Simulation summary

Formula, Symmetry, Theory, Volume [A^3/atom], experimental value
orthorhombic strontium tin oxide, "Pnma, orthorhombic", rigid-ion Morse (force field), 13.4, volume = 13.07 Å³/atom (diffraction)